Computed values

Q: What does SevenNet-l3i5+D3(BJ) (machine-learned potential) give for BeCdHg3S5 (R3m, No. 160) (remark: without LO-TO splitting)?
A: The highest-frequency Γ mode without LO–TO splitting is 577 1/cm.

Q: What does DFT (r2SCAN) give for LuSbTe (I4/mmm) (remark: without LO-TO splitting)?
A: The highest-frequency Γ mode without LO–TO splitting is 126 1/cm.

Task: estimate the DFT (PBEsol) result for CuCo2Al3 (P4/mmm, No. 123) (remark: without LO-TO splitting).
Answer: highest-frequency Γ mode without LO–TO splitting 387 1/cm

Q: What does r²SCAN+rVV10 give for α-PbO (P4/nmm) (-0.8% uniaxial strain along [100]) (remark: without LO-TO splitting)?
A: The highest-frequency Γ mode without LO–TO splitting is 422 1/cm.

Task: estimate the GFN1-xTB (tight binding) result for rhombohedral graphite (C) (R-3m) (-2% uniaxial strain along [11-20]) (remark: without LO-TO splitting).
Answer: highest-frequency Γ mode without LO–TO splitting 1561 1/cm
When unstrained C (diamond, Fd-3m) is measured, the highest zone-centre phonon is 1333 cm⁻¹ (single crystal, confocal micro-Raman).

Task: estimate the DFT (r2SCAN) result for YCo (Cmcm, No. 63) (lattice fixed to that of YGe) (remark: without LO-TO splitting).
Answer: highest-frequency Γ mode without LO–TO splitting 285 1/cm

Q: What does DFT (r2SCAN) give for AuZn (P-6m2, No. 187) (lattice fixed to that of AuAl) (remark: without LO-TO splitting)?
A: The highest-frequency Γ mode without LO–TO splitting is 150 1/cm.

Q: What does DFT (PBEsol) give for AlSiP (R3m, No. 160) (remark: without LO-TO splitting)?
A: The highest-frequency Γ mode without LO–TO splitting is 491 1/cm.

Q: What does DFT (r2SCAN) give for NaAgTiF6 (P312, No. 149) (remark: without LO-TO splitting)?
A: The highest-frequency Γ mode without LO–TO splitting is 583 1/cm.

Q: What does hybrid DFT (HSE06) give for HfTaAl2 (Cmmm, No. 65) (remark: without LO-TO splitting)?
A: The highest-frequency Γ mode without LO–TO splitting is 325 1/cm.

Q: What does DFT (PBEsol) give for Sr2AuSi (Amm2) (remark: without LO-TO splitting)?
A: The highest-frequency Γ mode without LO–TO splitting is 281 1/cm.

Q: What does DFT (r2SCAN) give for TaB (Cmcm) (remark: without LO-TO splitting)?
A: The highest-frequency Γ mode without LO–TO splitting is 605 1/cm.

Q: What does DFT (PBEsol) give for chalcopyrite AgInSe2 (uniaxial [110] strain of -4.5%) (remark: without LO-TO splitting)?
A: The highest-frequency Γ mode without LO–TO splitting is 207 1/cm.
As measured, unstrained AgInSe2 (I-42d) has a highest zone-centre phonon of 219 cm⁻¹ (single crystal, polarised far-infrared reflectivity at room temperature).

Q: What does SevenNet-0 (machine-learned potential) give for SrLaAg2Si2 (P-3m1, No. 164) (remark: without LO-TO splitting)?
A: The highest-frequency Γ mode without LO–TO splitting is 243 1/cm.

Q: What does DFT (PBEsol) give for YRuCu (Imma, No. 74) ((001) biaxial strain, ε = -1%) (remark: without LO-TO splitting)?
A: The highest-frequency Γ mode without LO–TO splitting is 272 1/cm.

Q: What does PET-OMat-S (machine-learned potential) give for Mn4Zn3GaSi4 (Amm2, No. 38) (remark: without LO-TO splitting)?
A: The highest-frequency Γ mode without LO–TO splitting is 379 1/cm.

Task: estimate the MACE-MPA-0 (machine-learned potential) result for CaLaRhPt (Amm2, No. 38) (lattice fixed to that of CaLaRhNi) (remark: without LO-TO splitting).
Answer: highest-frequency Γ mode without LO–TO splitting 188 1/cm

Q: What does GFN1-xTB (tight binding) give for In2PAs (R3m) (+3% biaxial strain in the (0001) plane) (remark: without LO-TO splitting)?
A: The highest-frequency Γ mode without LO–TO splitting is 332 1/cm.

Task: estimate the PET-OMat-S (machine-learned potential) result for Ta8Al (I4/mmm) (remark: without LO-TO splitting).
Answer: highest-frequency Γ mode without LO–TO splitting 300 1/cm

Task: estimate the DFT (r2SCAN) result for Ag2Al (Cmc21, No. 36) (remark: without LO-TO splitting).
Answer: highest-frequency Γ mode without LO–TO splitting 266 1/cm

Task: estimate the DFT (r2SCAN) result for L21 Co2FeAl ((001) biaxial strain, ε = -2%) (remark: without LO-TO splitting).
Answer: highest-frequency Γ mode without LO–TO splitting 376 1/cm

Task: estimate the PET-OMat-S (machine-learned potential) result for KNaCdSn (F-43m) (remark: without LO-TO splitting).
Answer: highest-frequency Γ mode without LO–TO splitting 150 1/cm

Q: What does PET-OMat-S (machine-learned potential) give for V2TaSn (Cmcm, No. 63) ((001) biaxial strain, ε = -1.5%) (remark: without LO-TO splitting)?
A: The highest-frequency Γ mode without LO–TO splitting is 291 1/cm.

Task: estimate the DFT (PBEsol) result for ordered Cd0.25Hg0.5Mg0.25Te (I-4, No. 82) (remark: without LO-TO splitting).
Answer: highest-frequency Γ mode without LO–TO splitting 245 1/cm